Calculated properties

HSE06 hybrid DFT run on hexagonal ZrNi2Si (P63/mmc), (10-10) surface plane, 6.8 Å thick film (remark: doubtful: it includes the strain energy of another functional's geometry) finished: surface energy γ = 2.66 J m-2
r2SCAN+D3(BJ)-ATM run on orthorhombic Ba2Sc2O5 (Pbam), Se_O center (site 2 of 3), site fraction 1/20 finished: ΔE_sub = 4.20 eV
DFT (PBEsol) run on trigonal Ta4V2C3 (P3m1), v_C⁰ center (site 2 of 3), 36-atom supercell, referenced to the pure elements finished: defect formation enthalpy ΔH_f = 3.13 eV
DFT (PBEsol) run on La2Ir3CuAl4 (C222) finished: lattice parameter a = 5.938 Å, lattice constant b = 5.944 Å, unit-cell edge length c = 10.46 Å
HSE06 hybrid DFT run on MoIr5Al4 (P4/mmm) (remark: doubtful: it includes the strain energy of another functional's geometry) finished: enthalpy of formation = -0.98 eV per atom
r2SCAN+SOC run on trigonal Sc2Se (P-3m1), I_Se center, site fraction 1/9 (remark: doubtful: it includes the strain energy of another functional's geometry) finished: ΔE_sub = 2.35 eV
rMS-RPBEl run on Mg6Ga5Al (Immm), neutral Mg vacancy (next to 2 Al, 6 Ga and 4 Mg), 36-atom cell, from the pure elements (remark: doubtful: it includes the strain energy of another functional's geometry) finished: defect formation enthalpy ΔH_f = 0.62 eV
DFT (PBEsol) run on trigonal Fe7Co2 (P-3m1) (remark: doubtful) finished: electronic density of states near the Fermi level (within about 0.2 eV) = 0.651 states/eV per atom, spin polarization ratio near the Fermi energy = 17.00 %
r2SCAN meta-GGA run on hexagonal YAuIn (P-62m), (10-10) surface plane, 6.6 Å thick film (remark: doubtful) finished: electronic density of states near the Fermi level (within about 0.2 eV) = 1.102 states/eV per atom
DFT-LDA run on hexagonal Ni2Si (P-62m) finished: volume per atom = 10.4 A^3/atom [measured: Ni2Si (P63/mmc): volume = 10.22 Å³/atom (diffraction)]
DFT (PBEsol) run on tetragonal Ni3InAl2 (P4/mmm) finished: bulk modulus B = 158 GPa
rVV10 run on trigonal Ta2W2S7Te (P3m1) finished: electronic density of states near the Fermi level (within about 0.4 eV) = 0.376 states/eV per atom
DFT (PBEsol) run on tetragonal Sr4MnSnO8 (P4/mmm), P_O center (next to 1 Sn), site fraction 1/16 (remark: not the ground state; doubtful) finished: electronic density of states near the Fermi level (within about 0.4 eV) = 0.312 states/eV per atom, spin polarization ratio near the Fermi energy = 45.40 %
r2SCAN meta-GGA run on orthorhombic Ca3Zn9InGa2 (Fmm2) finished: enthalpy of formation = -0.31 eV per atom
HSE06 hybrid DFT run on CdHg2SeTe2 (Cmc21), (010) surface, 7.8 Å film finished: calculated direct band gap = 1.584 eV
mBEEF run on monoclinic Mo3Al8 (C2/m), Au_Mo center (11-fold site), Au doping level: 16.7% finished: electronic density of states near the Fermi level (within about 0.4 eV) = 0.297 states/eV per atom
rev-vdW-DF2 run on monoclinic In4TeSe2S (Pm) (remark: doubtful: the gap is so narrow that the bands may be inverted) finished: directionally averaged hole effective mass (harmonic mean) = 0.102 m_0
r2SCAN+D3(BJ) run on orthorhombic CuSbSe (Pnma), (010) surface plane, 6.1 Å thick film finished: electron affinity (EA) = 4.30 eV
DFT (PBEsol) run on rhombohedral W3Mo3Al2 (R32), (10-10) surface plane, 4.0 Å thick film finished: electronic density of states near the Fermi level (within about 0.2 eV) = 0.948 states/eV per atom
r2SCAN meta-GGA run on orthorhombic Rh6Zn5B (Immm), (001) surface plane, 6.1 Å thick film finished: electron work function = 4.76 eV
vdW-DF3-opt2 run on tetragonal La2Ta2O5Se2 (I4/mmm), La_i⁰ center, 33-atom supercell (remark: doubtful: the average over energy may be far from the value at the Fermi level itself, and can even change the other way) finished: electronic density of states near the Fermi level (within about 0.4 eV) = 0.353 states/eV per atom
HSE06 hybrid DFT run on Fe2P2O7 (P21/c), neutral O interstitial, 44-atom cell finished: calculated E_LUMO − E_HOMO = 1.060 eV, net magnetic moment of the simulation cell (spin only) = 34 μB, max. atomic spin moment m_s = 4.116 μB
HSE06 hybrid DFT run on hexagonal NaCaLuH6 (P-6), Ca_Lu⁰ center, 54-atom supercell finished: calculated widest gap in the density of states around E_F = 4.210 eV, calculated E_LUMO − E_HOMO = 0.000 eV
DFT (PBEsol) run on rhombohedral AgCu6 (R-3), Pt_Ag center, site fraction 1/4 finished: electronic density of states near the Fermi level (within about 0.4 eV) = 0.318 states/eV per atom